Relaxed structures from a DFT study of Ti on As's site in As2Te3 (C2/m)

They can include metastable forms and reference structures, such as a clean host or a free molecule. Learned potentials proposed many of the starting structures, and made any amorphous part.

A periodic cell (As39Te60Ti, charge -2, atomic moments summing to 0.8 μB), relaxed in r2SCAN+rVV10:
100
Lattice="-14.6132 0 -0.0479 -6.4507 10.0542 -9.9761 -6.4507 -10.0542 -9.9761" pbc="T T T"
Te -14.828 -0.029 -19.634
As -17.389 -0.022 -18.543
Te -19.938 0.005 -17.068
Te -12.639 2.017 -17.114
Te -12.628 -2.024 -17.025
Te -23.729 -0.03 -16.65
Te -16.459 -2.04 -16.633
Te -16.4 1.993 -16.647
As -11.546 -4.078 -15.583
As -18.815 2.008 -15.572
As -11.628 4.04 -15.637
As -18.874 -2.015 -15.539
As -11.493 -0.087 -15.48
As -22.263 2.24 -14.54
As -15.185 -4.091 -14.423
As -15.053 -0.027 -14.362
As -15.102 3.992 -14.381
As -22.533 -1.69 -13.715
Te -17.608 -4.049 -13.359
Te -17.507 0.013 -13.392
Te -10.042 1.915 -13.39
Te -10.256 -6.07 -13.338
Te -10.561 -2.03 -13.332
Te -17.53 4.005 -13.345
Te -10.262 6.03 -13.323
Te -21.296 4.174 -12.981
Te -14.063 -6.059 -12.902
Te -21.027 0.559 -12.852
Te -13.974 1.988 -12.873
Te -14.038 6.014 -12.874
Te -21.373 -4.11 -12.784
Te -14.091 -2.07 -12.844
Ti -9.001 -0.234 -11.794
As -16.656 -2.036 -11.467
As -9.377 -8.12 -11.393
As -16.675 -6.096 -11.395
As -9.305 -4.156 -11.371
As -16.602 2.025 -11.384
As -9.292 3.99 -11.42
As -16.635 6.028 -11.406
As -9.359 8.002 -11.378
Te -11.614 -0.033 -10.458
Te -19.239 -1.967 -10.385
Te -11.821 3.957 -10.353
Te -11.906 -8.072 -10.308
Te -19.214 -6.079 -10.337
Te -11.897 -4.067 -10.288
Te -19.118 2.072 -10.297
Te -19.168 6.014 -10.304
Te -11.888 7.999 -10.287
Te -8.335 -2.048 -9.754
Te -8.344 1.858 -9.834
Te -15.668 -8.06 -9.685
Te -8.403 -6.078 -9.658
Te -15.718 -4.027 -9.707
Te -15.658 -0.036 -9.694
Te -15.62 4.039 -9.669
Te -8.362 6.001 -9.661
Te -15.672 8.041 -9.674
As -18.28 -3.998 -8.683
As -10.859 -2.016 -8.673
As -10.824 1.905 -8.7
As -10.953 -6.038 -8.563
As -18.198 0.016 -8.648
As -10.897 5.993 -8.557
As -18.215 8.04 -8.565
As -18.231 -8.088 -8.535
As -18.142 4.067 -8.541
Te -6.274 -4.02 -7.161
Te -13.525 -2.022 -7.168
Te -6.253 0.019 -7.188
Te -13.507 1.981 -7.194
Te -6.185 3.995 -7.171
Te -13.501 -6.049 -7.106
Te -13.491 6.019 -7.098
Te -17.347 -5.986 -6.717
Te -17.365 -2.015 -6.704
Te -9.976 -0.043 -6.657
Te -17.3 1.986 -6.658
Te -9.999 -4.047 -6.638
Te -9.949 3.99 -6.633
Te -17.268 6.073 -6.637
As -5.2 -2.002 -5.683
As -12.441 -0.013 -5.69
As -5.154 1.993 -5.651
As -12.407 3.964 -5.655
As -12.44 -3.991 -5.632
As -15.991 -3.903 -4.444
As -8.698 -2.034 -4.404
As -15.998 0.001 -4.42
As -8.703 1.968 -4.406
As -15.95 4.016 -4.39
Te -11.125 -2.03 -3.366
Te -11.135 1.977 -3.372
Te -3.832 -0.03 -3.344
Te -14.906 -1.973 -2.899
Te -7.602 -0.031 -2.894
Te -14.914 1.975 -2.921
As -10.204 -0.014 -1.41
Te -12.744 -0.014 -0.323

A periodic cell (As39Te60Ti, charge -1), relaxed in r2SCAN+rVV10:
100
Lattice="-14.6132 0 -0.0479 -6.4507 10.0542 -9.9761 -6.4507 -10.0542 -9.9761" pbc="T T T"
Te -14.837 -0.011 -19.623
As -17.387 -0.022 -18.53
Te -12.64 -1.997 -17.055
Te -19.954 -0.008 -17.071
Te -12.64 2.036 -17.096
Te -16.453 -2.022 -16.614
Te -23.72 -0.019 -16.632
Te -16.421 2.004 -16.632
As -11.598 -4.066 -15.618
As -18.848 2.008 -15.574
As -11.619 4.062 -15.625
As -18.88 -2.03 -15.543
As -11.523 -0.027 -15.53
As -22.37 2.337 -14.539
As -15.153 -4.072 -14.421
As -15.055 -0.012 -14.365
As -15.094 4.017 -14.384
As -22.378 -1.854 -13.716
Te -17.583 -4.045 -13.367
Te -10.385 -1.978 -13.377
Te -17.512 0.011 -13.383
Te -17.538 4.02 -13.364
Te -10.256 -6.064 -13.336
Te -10.095 1.938 -13.332
Te -10.269 6.043 -13.327
Te -21.31 4.214 -12.971
Te -14.04 -6.051 -12.902
Te -14.043 -2.043 -12.854
Te -21.164 0.546 -12.897
Te -13.984 2.007 -12.874
Te -14.026 6.029 -12.874
Te -21.321 -4.227 -12.698
Ti -8.98 -0.223 -11.774
As -16.637 -2.019 -11.467
As -9.385 -8.112 -11.394
As -16.66 -6.077 -11.403
As -9.323 -4.169 -11.356
As -16.619 2.039 -11.401
As -9.302 4.039 -11.399
As -16.64 6.054 -11.416
As -9.366 8.037 -11.373
Te -11.596 -0.025 -10.467
Te -19.204 -1.973 -10.398
Te -11.903 -8.068 -10.308
Te -19.182 -6.075 -10.327
Te -11.902 -4.055 -10.295
Te -19.141 2.06 -10.333
Te -11.826 3.984 -10.341
Te -19.165 6.038 -10.322
Te -11.885 8.013 -10.29
Te -8.344 1.879 -9.814
Te -15.661 -8.053 -9.671
Te -15.705 -4.018 -9.702
Te -8.338 -2.039 -9.747
Te -15.658 -0.01 -9.698
Te -15.633 4.05 -9.679
Te -15.67 8.046 -9.671
Te -8.41 -6.071 -9.643
Te -8.367 6.029 -9.647
As -18.263 -3.983 -8.694
As -10.86 -2.013 -8.664
As -10.817 1.923 -8.687
As -10.944 -6.047 -8.552
As -18.189 0.035 -8.64
As -18.146 4.079 -8.568
As -18.2 8.051 -8.569
As -18.195 -8.085 -8.541
As -10.897 6.002 -8.547
Te -6.254 -4.021 -7.151
Te -13.505 -2.011 -7.172
Te -6.246 0.023 -7.186
Te -13.5 1.99 -7.187
Te -6.2 4.01 -7.184
Te -13.519 -6.043 -7.105
Te -13.5 6.006 -7.098
Te -17.323 -5.972 -6.679
Te -17.348 -1.993 -6.704
Te -9.959 -0.02 -6.653
Te -17.304 2.007 -6.67
Te -17.3 6.056 -6.653
Te -9.992 -4.032 -6.642
Te -9.941 3.999 -6.634
As -5.185 -1.997 -5.675
As -12.425 -0.003 -5.679
As -5.161 2.002 -5.664
As -12.437 -3.996 -5.628
As -12.407 3.963 -5.643
As -15.991 -3.865 -4.447
As -8.677 -2.018 -4.414
As -15.995 0.014 -4.434
As -8.682 1.986 -4.423
As -15.935 4.002 -4.373
Te -11.116 -2.015 -3.376
Te -3.831 -0.015 -3.351
Te -11.119 1.989 -3.383
Te -14.898 -1.947 -2.909
Te -7.588 -0.017 -2.901
Te -14.902 1.966 -2.916
As -10.196 -0.002 -1.421
Te -12.727 0.007 -0.33

A periodic cell (As39Te60Ti, charge +1), relaxed in r2SCAN+rVV10:
100
Lattice="-14.6132 0 -0.0479 -6.4507 10.0542 -9.9761 -6.4507 -10.0542 -9.9761" pbc="T T T"
Te -14.832 -0.008 -19.604
As -17.371 0.006 -18.537
Te -19.982 0.005 -17.089
Te -12.672 2.01 -17.071
Te -12.647 -2.008 -17.04
Te -16.457 -2.02 -16.619
Te -23.753 0.024 -16.644
Te -16.457 2.007 -16.626
As -18.897 -2.01 -15.597
As -11.569 0.014 -15.561
As -18.897 2.027 -15.6
As -11.621 4.056 -15.609
As -11.579 -4.029 -15.54
As -22.53 -2.179 -14.592
As -15.117 -4.041 -14.355
As -15.128 -0.019 -14.361
As -22.408 2.044 -14.413
As -15.12 4.015 -14.368
Te -17.566 -4.027 -13.353
Te -17.556 4.014 -13.351
Te -10.268 -6.062 -13.297
Te -10.21 -1.947 -13.274
Te -17.567 0.005 -13.341
Te -10.196 1.972 -13.266
Te -10.229 6.037 -13.305
Te -21.371 -4.077 -12.994
Te -14.056 -6.052 -12.857
Te -14.052 -2.022 -12.85
Te -21.432 0.006 -12.886
Te -14.041 1.984 -12.853
Te -21.315 4.042 -12.904
Te -14.039 6.027 -12.876
Ti -9.259 0.013 -11.466
As -9.35 -8.092 -11.378
As -16.657 -6.049 -11.42
As -9.33 -4.102 -11.407
As -16.649 -2.032 -11.427
As -16.616 1.985 -11.436
As -9.335 4.082 -11.387
As -16.638 6.013 -11.409
As -9.345 8.035 -11.378
Te -19.202 -2.002 -10.351
Te -11.779 -0.022 -10.361
Te -11.888 -8.056 -10.3
Te -19.204 -6.035 -10.348
Te -11.866 -4.027 -10.314
Te -19.19 2.019 -10.348
Te -11.862 4.015 -10.316
Te -19.174 6.025 -10.314
Te -11.878 8.042 -10.314
Te -8.365 -1.97 -9.753
Te -15.689 -8.037 -9.685
Te -8.378 -6.051 -9.672
Te -15.686 -4.022 -9.692
Te -15.67 -0.022 -9.689
Te -8.377 1.967 -9.727
Te -15.667 4 -9.692
Te -15.674 8.045 -9.683
Te -8.372 6.041 -9.649
As -18.231 3.941 -8.67
As -18.228 -8.014 -8.617
As -10.914 -6.044 -8.58
As -18.223 -3.998 -8.626
As -10.88 -2.022 -8.606
As -18.194 -0.023 -8.619
As -10.889 2.027 -8.588
As -10.908 6.06 -8.57
As -18.207 8.081 -8.6
Te -6.257 -4.02 -7.17
Te -6.245 0.016 -7.154
Te -13.514 -6.027 -7.133
Te -13.48 -2.021 -7.137
Te -13.494 2.015 -7.124
Te -6.206 4.046 -7.087
Te -13.522 6.042 -7.129
Te -17.326 -6.024 -6.662
Te -17.343 -2.017 -6.691
Te -17.306 1.983 -6.668
Te -10.01 4.003 -6.655
Te -9.999 -4.023 -6.634
Te -9.965 -0.007 -6.63
Te -17.262 6.043 -6.556
As -5.192 -1.995 -5.666
As -12.428 -4.017 -5.604
As -12.4 -0.003 -5.619
As -5.139 1.996 -5.622
As -12.44 4.025 -5.612
As -15.94 -4.013 -4.39
As -8.691 -2.023 -4.412
As -15.96 -0.041 -4.39
As -8.696 1.985 -4.407
As -16.004 3.93 -4.438
Te -11.123 -2.019 -3.372
Te -11.13 2.005 -3.373
Te -3.804 -0.021 -3.34
Te -14.871 -2.018 -2.875
Te -7.608 -0.014 -2.9
Te -14.9 1.957 -2.89
As -10.188 -0.013 -1.439
Te -12.735 -0.023 -0.338

A periodic cell (As19Te30Ti, charge +1), relaxed in r2SCAN+rVV10 with forces of up to 0.12 eV/Å left:
50
Lattice="-0.8559 0 9.9521 7.3066 -10.0542 0.0239 7.3066 10.0542 0.0239" pbc="T T T"
Te 5.476 -1.982 0.278
Te 5.479 1.982 0.283
Te 5.374 -6.102 0.376
Te 5.374 6.09 0.381
Te 12.666 -0.01 0.478
As 10.119 -3.935 1.388
As 10.125 3.913 1.385
As 3.021 -2.071 1.473
As 10.146 -0.012 1.479
As 3.021 2.075 1.467
Te 7.308 -0.001 2.596
Te 7.374 -4.088 2.669
Te 7.393 4.077 2.684
Te 7.546 -8.045 2.821
Te 7.559 8.028 2.835
Te 3.727 0.001 3.446
Te 3.681 4.037 3.434
Te 3.703 -4.043 3.454
Te 10.767 -2.015 3.491
Te 10.778 1.992 3.489
As 8.234 -2.022 4.122
As 8.248 2.007 4.133
As 8.493 -6.056 4.306
As 1.243 -0.001 4.287
As 8.512 6.043 4.328
As 5.102 -2.133 5.594
As 5.125 2.102 5.632
As 5.307 -6.087 5.777
As 12.662 -0.008 5.823
As 5.334 6.075 5.791
Te 10.155 -3.986 6.643
Te 10.17 -0.008 6.6
Te 2.707 -1.994 6.675
Te 2.707 1.988 6.675
Te 10.135 3.972 6.654
Te 6.04 -0.007 7.116
Te 6.273 -4.022 7.151
Te 6.284 4.01 7.178
Te 6.317 -8.065 7.311
Te 6.33 8.057 7.319
Ti 3.582 0.001 8.504
As 3.596 -4.163 8.567
As 10.914 -1.936 8.586
As 10.915 1.921 8.585
As 3.598 4.16 8.566
Te 8.367 -1.98 9.59
Te 8.37 1.967 9.598
Te 8.403 -6.024 9.66
Te 1.226 -0.014 9.685
Te 8.406 6.012 9.671

A periodic cell (As19Te30Ti, charge +1), relaxed in r2SCAN+rVV10 with forces of up to 0.12 eV/Å left:
50
Lattice="-0.8559 0 9.9521 7.3066 -10.0542 0.0239 7.3066 10.0542 0.0239" pbc="T T T"
Te 5.43 -1.975 0.24
Te 5.429 2.003 0.251
Te 5.325 -6.102 0.357
Te 5.323 6.105 0.376
Te 12.612 -0.01 0.474
As 10.058 3.887 1.345
As 10.067 -3.941 1.382
As 2.97 2.093 1.43
As 2.994 -2.047 1.466
As 10.082 -0.025 1.456
Te 7.236 0.006 2.529
Te 7.308 -4.074 2.626
Te 7.345 4.095 2.665
Te 7.507 -8.04 2.812
Te 7.539 8.034 2.842
Te 3.708 0.027 3.417
Te 3.626 4.065 3.382
Te 3.703 -4.032 3.461
Te 10.686 -2.011 3.467
Te 10.706 1.994 3.461
As 8.147 -2.005 4.089
As 8.171 2.005 4.098
As 8.449 -6.044 4.284
As 1.228 0.011 4.283
As 8.501 6.058 4.336
As 4.992 -2.177 5.493
As 5.112 2.099 5.658
As 5.277 -6.11 5.761
As 12.672 -0.006 5.821
As 5.329 6.084 5.783
Te 10.135 -3.968 6.613
Te 2.635 -1.986 6.649
Te 10.175 -0.003 6.572
Te 10.096 3.96 6.639
Te 2.668 2.005 6.657
Te 6.212 -4.017 7.086
Te 5.973 -0.016 7.078
Te 6.258 4.029 7.194
Te 6.286 -8.066 7.34
Te 6.299 8.062 7.348
As 3.534 -4.187 8.542
Ti 3.538 0.014 8.483
As 3.554 4.191 8.549
As 10.868 -1.935 8.581
As 10.884 1.912 8.58
Te 8.358 -6.009 9.625
Te 8.324 -1.98 9.564
Te 8.331 1.967 9.573
Te 1.172 -0.022 9.675
Te 8.358 6.022 9.665

A periodic cell (As39Te60Ti, charge +1), relaxed in r2SCAN+rVV10:
100
Lattice="-14.6132 0 -0.0479 -6.4507 10.0542 -9.9761 -6.4507 -10.0542 -9.9761" pbc="T T T"
Te -14.828 0.002 -19.628
As -17.367 0.006 -18.571
Te -12.645 -2.002 -17.087
Te -19.982 0.008 -17.125
Te -12.66 2.018 -17.099
Te -23.753 0.01 -16.671
Te -16.453 2.006 -16.653
Te -16.452 -2.016 -16.648
As -11.583 -4.029 -15.594
As -18.896 -2.007 -15.638
As -11.572 0.015 -15.595
As -18.896 2.025 -15.635
As -11.602 4.053 -15.62
As -22.481 -2.116 -14.561
As -22.441 2.058 -14.485
As -15.096 -4.03 -14.379
As -15.122 -0.014 -14.388
As -15.107 4.011 -14.39
Te -17.543 -4.018 -13.376
Te -17.557 0.002 -13.355
Te -17.544 4.012 -13.371
Te -10.246 -6.044 -13.325
Te -10.199 -1.952 -13.302
Te -10.206 1.968 -13.298
Te -10.225 6.047 -13.327
Te -21.352 -4.055 -12.99
Te -21.319 4.03 -12.951
Te -14.035 -6.041 -12.884
Te -14.042 -2.01 -12.87
Te -21.449 0.001 -12.924
Te -14.039 1.985 -12.877
Te -14.033 6.022 -12.897
Ti -9.292 0.006 -11.479
As -9.333 -8.08 -11.413
As -16.634 -6.036 -11.44
As -9.322 -4.094 -11.426
As -16.632 -2.021 -11.443
As -16.618 1.99 -11.449
As -9.327 4.076 -11.424
As -16.63 6.007 -11.434
As -9.335 8.045 -11.406
Te -19.176 -6.028 -10.366
Te -19.182 -2.002 -10.365
Te -11.787 -0.015 -10.371
Te -19.175 2.018 -10.362
Te -19.169 6.019 -10.351
Te -11.87 -8.049 -10.335
Te -11.855 -4.019 -10.337
Te -11.851 4.019 -10.341
Te -11.871 8.042 -10.347
Te -8.359 -1.957 -9.775
Te -8.37 1.965 -9.767
Te -15.675 -8.039 -9.712
Te -8.368 -6.045 -9.695
Te -15.67 -4.012 -9.71
Te -15.665 -0.013 -9.707
Te -15.66 4.002 -9.717
Te -8.369 6.037 -9.685
Te -15.667 8.038 -9.711
As -18.213 3.968 -8.67
As -18.212 -8.019 -8.643
As -10.906 -6.043 -8.606
As -18.208 -3.981 -8.649
As -10.866 -2.025 -8.619
As -18.186 -0.005 -8.634
As -10.876 2.045 -8.608
As -10.905 6.067 -8.597
As -18.203 8.059 -8.634
Te -13.514 -6.029 -7.169
Te -6.233 -4.015 -7.182
Te -6.232 0.017 -7.175
Te -13.517 6.039 -7.163
Te -13.465 -2.013 -7.144
Te -13.475 2.021 -7.145
Te -6.2 4.035 -7.141
Te -17.304 -6.026 -6.665
Te -9.998 -4.022 -6.663
Te -17.33 -2.011 -6.7
Te -9.948 -0.001 -6.652
Te -17.303 1.994 -6.695
Te -9.999 4.01 -6.685
Te -17.279 6.042 -6.62
As -5.177 -1.989 -5.676
As -5.139 2.005 -5.652
As -12.425 -4.022 -5.629
As -12.379 0.006 -5.63
As -12.427 4.034 -5.635
As -15.977 3.961 -4.454
As -15.941 -4.006 -4.427
As -8.682 -2.022 -4.438
As -15.937 -0.024 -4.411
As -8.676 1.989 -4.431
Te -11.114 -2.021 -3.398
Te -3.783 -0.01 -3.369
Te -11.108 2.016 -3.397
Te -14.867 -2.013 -2.897
Te -7.595 -0.015 -2.926
Te -14.879 1.982 -2.911
As -10.179 -0.014 -1.464
Te -12.721 -0.009 -0.368

A periodic cell (As19Te30Ti, charge -1), relaxed in r2SCAN+rVV10:
50
Lattice="-0.8559 0 9.9521 7.3066 -10.0542 0.0239 7.3066 10.0542 0.0239" pbc="T T T"
Te 5.459 -1.964 0.27
Te 5.458 1.973 0.266
Te 5.354 -6.088 0.404
Te 5.35 6.088 0.402
Te 12.617 0 0.461
As 10.086 -4.02 1.407
As 3.003 -2.011 1.445
As 3.005 2.01 1.444
As 10.093 4.023 1.41
As 10.085 0.003 1.451
Te 7.379 -4.076 2.693
Te 7.336 0.001 2.708
Te 7.387 4.074 2.698
Te 7.554 -8.053 2.783
Te 7.555 8.048 2.784
Te 3.676 -4.063 3.36
Te 10.822 -2.012 3.421
Te 3.729 -0.001 3.428
Te 10.828 2.01 3.419
Te 3.673 4.065 3.357
As 8.322 -2.042 4.161
As 1.252 0 4.248
As 8.329 2.041 4.164
As 8.517 -6.057 4.271
As 8.521 6.058 4.276
As 5.401 -6.136 5.835
As 5.368 -2.227 5.82
As 12.664 -0.003 5.814
As 5.357 2.221 5.823
As 5.397 6.133 5.832
Te 10.193 -3.989 6.61
Te 2.863 -1.997 6.641
Te 10.174 0 6.589
Te 2.848 1.999 6.637
Te 10.199 3.991 6.609
Te 6.188 0.004 7.148
Te 6.336 -8.113 7.311
Te 6.364 -4.125 7.301
Te 6.36 4.129 7.296
Te 6.336 8.111 7.31
Ti 3.688 0.007 8.425
As 3.622 -4.159 8.611
As 10.857 -1.942 8.606
As 10.857 1.942 8.603
As 3.615 4.167 8.608
Te 8.383 -6.048 9.643
Te 8.325 -1.994 9.592
Te 1.254 -0.003 9.627
Te 8.326 1.997 9.592
Te 8.386 6.047 9.645

A periodic cell (As19Te30Ti, charge -1), relaxed in r2SCAN+rVV10:
50
Lattice="-0.8559 0 9.9521 7.3066 -10.0542 0.0239 7.3066 10.0542 0.0239" pbc="T T T"
Te 5.47 -1.975 0.258
Te 5.471 1.959 0.263
Te 5.33 -6.104 0.43
Te 5.331 6.083 0.425
Te 12.566 -0.007 0.522
As 10.079 -4.037 1.435
As 3.015 -2.014 1.417
As 3.017 1.991 1.419
As 10.078 4.008 1.437
As 10.017 -0.01 1.469
Te 7.516 -8.063 2.749
Te 7.338 -4.11 2.681
Te 7.256 -0.016 2.664
Te 7.34 4.08 2.668
Te 7.513 8.045 2.748
Te 3.64 -4.081 3.342
Te 3.652 4.061 3.34
Te 3.69 -0.013 3.426
Te 10.737 -2.019 3.45
Te 10.738 2.001 3.451
As 8.222 2.033 4.148
As 8.224 -2.059 4.152
As 1.2 -0.009 4.221
As 8.491 -6.098 4.257
As 8.479 6.077 4.252
As 5.377 -2.301 5.814
As 5.397 2.281 5.813
As 5.445 -6.194 5.87
As 12.738 -0.01 5.879
As 5.458 6.175 5.871
Te 10.233 -3.982 6.608
Te 10.222 -0.012 6.572
Te 2.882 2.005 6.641
Te 10.22 3.962 6.608
Te 2.868 -2.021 6.653
Te 6.181 -0.016 7.052
Te 6.385 -4.168 7.319
Te 6.395 4.152 7.32
Te 6.384 -8.131 7.394
Te 6.384 8.113 7.399
Ti 3.747 -0.008 8.408
As 3.604 -4.207 8.595
As 10.845 -1.938 8.637
As 10.841 1.914 8.634
As 3.609 4.178 8.587
Te 8.393 -6.058 9.622
Te 8.312 -1.987 9.586
Te 1.284 -0.008 9.599
Te 8.305 1.97 9.582
Te 8.386 6.027 9.631

A periodic cell (As39Te60Ti, charge -1), relaxed in r2SCAN+rVV10:
100
Lattice="-14.6132 0 -0.0479 -6.4507 10.0542 -9.9761 -6.4507 -10.0542 -9.9761" pbc="T T T"
Te -14.842 0.003 -19.618
As -17.409 0.017 -18.539
Te -19.995 0.015 -17.089
Te -12.648 -2.001 -17.025
Te -12.661 1.997 -17.04
Te -16.49 -1.999 -16.616
Te -23.737 -0.001 -16.64
Te -16.489 2.016 -16.62
As -18.93 -1.986 -15.573
As -18.924 2.024 -15.575
As -11.621 4.056 -15.58
As -11.575 -4.042 -15.545
As -11.54 0.001 -15.523
As -15.139 -4.033 -14.377
As -22.298 -2.151 -14.441
As -15.128 -0.014 -14.356
As -22.348 2.093 -14.397
As -15.128 4.012 -14.361
Te -17.578 -4.014 -13.355
Te -17.574 0.008 -13.353
Te -10.256 -6.047 -13.315
Te -10.109 -1.945 -13.306
Te -10.174 1.964 -13.291
Te -17.572 4.026 -13.348
Te -10.253 6.049 -13.305
Te -14.064 -6.036 -12.871
Te -21.33 -4.123 -12.913
Te -14.045 -2.021 -12.86
Te -14.042 1.992 -12.854
Te -21.329 4.091 -12.903
Te -14.058 6.026 -12.868
Te -21.431 0.007 -12.845
Ti -9.291 0.007 -11.477
As -9.359 -8.09 -11.383
As -16.68 -6.057 -11.403
As -9.324 -4.07 -11.391
As -16.668 -2.031 -11.431
As -16.67 1.994 -11.422
As -9.353 4.072 -11.359
As -16.665 6.037 -11.405
As -9.36 8.049 -11.368
Te -19.209 -2.041 -10.353
Te -11.805 -0.006 -10.363
Te -11.913 -8.049 -10.303
Te -19.214 -6.056 -10.313
Te -11.883 -4.021 -10.314
Te -19.208 2.021 -10.348
Te -11.892 4.027 -10.3
Te -19.198 6.043 -10.3
Te -11.909 8.043 -10.298
Te -15.692 -8.045 -9.683
Te -8.399 -6.059 -9.66
Te -15.697 -4.024 -9.69
Te -8.376 -1.946 -9.728
Te -15.702 0.005 -9.676
Te -8.413 1.962 -9.72
Te -15.684 4.031 -9.682
Te -8.386 6.065 -9.654
Te -15.681 8.057 -9.686
As -18.229 -8.048 -8.571
As -10.948 -6.037 -8.582
As -18.228 -4.005 -8.607
As -10.918 -1.992 -8.597
As -18.229 0.014 -8.642
As -10.946 2.026 -8.575
As -18.206 4.035 -8.601
As -18.213 8.069 -8.572
As -10.944 6.071 -8.543
Te -13.545 -6.036 -7.119
Te -6.26 -4.023 -7.146
Te -13.521 -2.022 -7.149
Te -6.275 0.02 -7.137
Te -13.544 2.035 -7.122
Te -6.23 4.045 -7.092
Te -13.527 6.054 -7.129
Te -17.361 -2.014 -6.676
Te -17.338 1.986 -6.673
Te -17.328 -6.032 -6.633
Te -10.035 -4.022 -6.632
Te -10.026 0.005 -6.626
Te -10.026 4.022 -6.645
Te -17.292 6.022 -6.629
As -12.465 -4.028 -5.609
As -5.202 -1.986 -5.645
As -12.49 0.004 -5.643
As -5.172 2.001 -5.616
As -12.45 4.058 -5.608
As -15.997 3.916 -4.452
As -15.985 -3.974 -4.431
As -8.717 -2.01 -4.402
As -15.99 -0.023 -4.429
As -8.716 2.003 -4.399
Te -11.145 -1.999 -3.367
Te -3.828 -0.011 -3.351
Te -11.148 2.012 -3.371
Te -14.906 -1.994 -2.91
Te -7.626 -0.005 -2.9
Te -14.918 1.955 -2.911
As -10.216 -0.004 -1.432
Te -12.755 -0.003 -0.319

A periodic cell (As39Te60Ti, charge -2, atomic moments summing to 0.7 μB), relaxed in r2SCAN+rVV10:
100
Lattice="-14.6132 0 -0.0479 -6.4507 10.0542 -9.9761 -6.4507 -10.0542 -9.9761" pbc="T T T"
Te -14.818 -0.021 -19.634
As -17.375 -0.014 -18.545
Te -19.93 0.017 -17.079
Te -12.632 2.025 -17.111
Te -12.619 -2.014 -17.027
Te -16.45 -2.028 -16.63
Te -23.721 -0.022 -16.648
Te -16.394 2.004 -16.647
As -11.535 -4.068 -15.587
As -18.813 2.016 -15.58
As -11.617 4.046 -15.635
As -18.867 -2.005 -15.546
As -11.488 -0.076 -15.484
As -22.253 2.246 -14.539
As -15.18 -4.084 -14.427
As -15.049 -0.018 -14.366
As -15.088 3.999 -14.38
As -22.533 -1.681 -13.719
Te -17.603 -4.042 -13.361
Te -17.501 0.021 -13.392
Te -10.028 1.92 -13.387
Te -10.249 -6.062 -13.338
Te -10.561 -2.021 -13.329
Te -17.516 4.012 -13.346
Te -10.248 6.038 -13.329
Te -21.285 4.177 -12.979
Te -14.055 -6.046 -12.901
Te -21.016 0.559 -12.858
Te -13.964 1.995 -12.876
Te -14.023 6.022 -12.875
Te -21.368 -4.094 -12.787
Te -14.088 -2.061 -12.846
Ti -8.989 -0.229 -11.793
As -16.648 -2.027 -11.469
As -9.367 -8.107 -11.393
As -16.668 -6.086 -11.393
As -9.299 -4.145 -11.371
As -16.594 2.031 -11.383
As -9.278 3.995 -11.421
As -16.624 6.031 -11.405
As -9.346 8.009 -11.381
Te -11.605 -0.025 -10.459
Te -19.228 -1.959 -10.375
Te -11.807 3.966 -10.353
Te -11.895 -8.062 -10.309
Te -19.205 -6.068 -10.335
Te -11.887 -4.061 -10.289
Te -19.109 2.076 -10.296
Te -19.151 6.016 -10.309
Te -11.874 8.007 -10.291
Te -8.324 -2.04 -9.755
Te -8.332 1.863 -9.836
Te -15.665 -8.05 -9.679
Te -8.394 -6.07 -9.661
Te -15.707 -4.019 -9.71
Te -15.647 -0.031 -9.694
Te -15.607 4.046 -9.671
Te -8.349 6.01 -9.662
Te -15.664 8.047 -9.67
As -18.267 -3.991 -8.681
As -10.847 -2.007 -8.674
As -10.814 1.912 -8.702
As -10.942 -6.027 -8.564
As -18.184 0.021 -8.643
As -10.884 6.001 -8.559
As -18.205 8.046 -8.566
As -18.222 -8.081 -8.533
As -18.129 4.072 -8.54
Te -6.259 -4.015 -7.159
Te -13.511 -2.011 -7.162
Te -6.24 0.026 -7.183
Te -13.495 1.989 -7.188
Te -6.171 4 -7.176
Te -13.491 -6.037 -7.115
Te -13.48 6.025 -7.101
Te -17.337 -5.983 -6.712
Te -17.347 -2.011 -6.699
Te -9.961 -0.031 -6.66
Te -17.284 1.994 -6.661
Te -9.986 -4.039 -6.64
Te -9.935 3.999 -6.633
Te -17.255 6.079 -6.634
As -5.184 -1.994 -5.682
As -12.421 -0.002 -5.684
As -12.391 3.973 -5.653
As -12.426 -3.984 -5.635
As -5.137 2.002 -5.649
As -15.973 -3.897 -4.442
As -8.681 -2.027 -4.406
As -15.986 0.005 -4.423
As -8.688 1.979 -4.407
As -15.945 4.028 -4.393
Te -11.109 -2.026 -3.364
Te -11.121 1.982 -3.374
Te -3.818 -0.022 -3.345
Te -14.89 -1.966 -2.899
Te -7.593 -0.023 -2.895
Te -14.909 1.985 -2.927
As -10.196 -0.009 -1.405
Te -12.736 -0.007 -0.326

A periodic cell (As19Te30Ti, charge -2, atomic moments summing to 0.8 μB), relaxed in r2SCAN+rVV10 with forces of up to 0.12 eV/Å left:
50
Lattice="-0.8559 0 9.9521 7.3066 -10.0542 0.0239 7.3066 10.0542 0.0239" pbc="T T T"
Te 5.499 6.104 0.155
Te 5.372 -1.837 0.25
Te 5.433 -5.967 0.391
Te 12.705 0.099 0.38
Te 5.569 1.808 0.75
As 10.311 -4.033 1.084
As 2.783 -2.005 1.274
As 10.209 4.067 1.416
As 10.223 0.045 1.52
As 2.919 1.949 1.682
Te 7.481 4.106 2.715
Te 7.444 7.963 2.698
Te 7.519 -0.033 2.849
Te 7.62 -7.968 2.909
Te 7.541 -3.92 2.86
Te 3.678 -3.983 3.352
Te 11.126 -1.927 3.416
Te 3.693 -0.089 3.434
Te 10.966 2.1 3.382
Te 3.825 4.11 3.436
As 8.453 2.061 4.201
As 8.498 6.1 4.255
As 8.61 -5.875 4.383
As 8.722 -2.108 4.441
As 1.231 0.082 4.382
As 4.85 2.137 5.229
As 12.484 -0.01 5.674
As 5.075 6.015 5.692
As 5.315 -5.958 5.782
As 5.26 -1.992 5.769
Te 2.377 1.921 6.324
Te 9.897 -3.944 6.599
Te 10.073 0.118 6.634
Te 10.13 4.09 6.599
Te 2.806 -1.857 6.71
Te 6.122 3.9 6.877
Te 6.025 0.197 7.084
Te 6.209 8.056 7.142
Te 6.251 -8.033 7.2
Te 6.321 -3.96 7.294
Ti 3.621 0.385 8.466
As 3.655 -3.955 8.604
As 10.988 -1.903 8.606
As 10.871 2.087 8.561
As 3.669 3.099 8.667
Te 8.4 6.051 9.534
Te 8.44 -1.959 9.631
Te 8.367 2.065 9.599
Te 8.522 -6.184 9.651
Te 1.123 0.13 9.698
